DFT results

AlB2-type TaB2 [P6/mmm] | r2SCAN | rigidity modulus: 205 GPa | elastic modulus (E): 507 GPa [experiment: shear modulus = 228 GPa (powder), Young's modulus = 551 GPa]